Ga₃AlP₂Sb₂ in #156 (lattice parameters set to Ga₃AlP₂As₂ values) was studied in OFR2, where its density of states within about 0.2 eV of the Fermi level equals 0.027 states/eV per atom.

In the lab, unstrained Fe3Pt (Pm-3m) shows a volume of 12.97 Å³/atom (diffraction). Within PBEsol, L12 Fe₃Pt ((110) plane strained biaxially by -1.2%) is found to have a volume of 12 Å³/atom.

Measurements on Sr2PbO4 (Pbam) find an optical gap of 1.75 eV (roughly, at room temperature, by diffuse reflectance, on a powder). Within HSE06, Sr₂PbO₄ in #55 is found to have a computed band gap of 2.8 eV.

Zr2VGa3 in R-3m was studied in PBEsol, where its elastic constant C13 equals 86.25 GPa, its elastic constant C33 equals 262.1 GPa, its elastic constant C44 equals 91.11 GPa, its largest spin moment on one atom equals 0.307 μB, its Poisson's ratio (Hill average) equals 0.245 and its longitudinal speed of sound in a polycrystal equals 5.776 km/s.

Within AM05, InGa₂ in #139 is found to have a density of states within about 0.2 eV of the Fermi level of 0.369 states/eV per atom and a mean Fermi velocity of 12.07 10⁵ m/s.

TiTa₂C₂ in #71 was studied in r2SCAN (remark: without LO-TO splitting), where its top optical phonon equals 653 cm-1.

HfZr₂B₆ in #191 was studied in OFR2, where its density of states within about 0.2 eV of the Fermi level equals 0.099 states/eV per atom.

ordered In₀.₄Al₀.₆N in #160 ((0001) plane strained biaxially by +2%) was studied in r2SCAN, where its computed band gap equals 1.4 eV.

AlPS₂Se₂ in #1 was studied in r2SCAN+SOC, where its mean electron mass equals 0.77 m_e.

YBiS₃ in #11 was studied in r2SCAN, where its density equals 5.379 g/cm³, its mean distance to the nearest neighbour equals 2.690 Å, its lattice constant a equals 7.553 Å, its lattice constant b equals 4.115 Å, its lattice constant c equals 7.836 Å and its β of the conventional cell equals 92.33 °.

Within HSE06, ScPdAgZn in F-43m is found to have a density of states within about 0.2 eV of the Fermi level of 0.428 states/eV per atom, a mean Fermi velocity of 7.797 10⁵ m/s, a shear modulus (Hill average) of 28.81 GPa, a Young's modulus (Hill average) of 79.28 GPa, an elastic constant C11 of 125.1 GPa and an elastic constant C12 of 97.19 GPa.

SrMgGa₃ in #119 (lattice parameters set to SrMgAl₃ values) was studied in HSE12, where its density of states within about 0.2 eV of the Fermi level equals 0.210 states/eV per atom.

Within PBEsol, Y₆PdPtAg₄ in #139 is found to have a volume of 22 Å³/atom.

Within MACE-MPA-0 (machine-learned potential), TlCdInI₂Br₄ in #5 is found to have an energy of formation of -0.9 eV/atom.

TaPd₂ in #63 ((001) plane strained biaxially by -0.8%) was studied in r2SCAN, where its computed band gap equals 0.0 eV.

SrTiF₅ in #15 (at 1.5 GPa) was studied in HSE06, where its volume equals 16 Å³/atom.

Within LDA, VTiS₃Se in #156 (remark: doubtful) is found to have a volume of 17 Å³/atom.

Within r2SCAN+D3(BJ), HfPt3S8 in P-3m1 is found to have a hole mass (harmonic mean over directions) of 1.568 m_e.

Within LDA, ZrCu₂Ni₂Ga in #44 is found to have a density of states within about 0.2 eV of the Fermi level of 0.712 states/eV per atom.

LuCuSe₂ in #166 was studied in r2SCAN, where its energy of formation equals -1.2 eV/atom.

SrPtGe3 in I4mm (+1.2% uniaxial strain along [001]) was studied in PBEsol, where its volume equals 20 Å³/atom.

Within PBEsol+DMFT, InVO4 in Cmcm (-1.6% uniaxial strain along [100]) is found to have a largest lasting moment of a d shell in the paramagnet of 0.000 μB and a largest instantaneous moment of a d shell of 1.477 μB.

Within PBEsol, Mg₂Cd₃HgS₆ in #156 is found to have an energy of formation of -0.8 eV/atom.

Within LDA, Ir2CoNi in C2/m (+0.75% uniaxial strain along [100]) is found to have a computed band gap of 0.0 eV.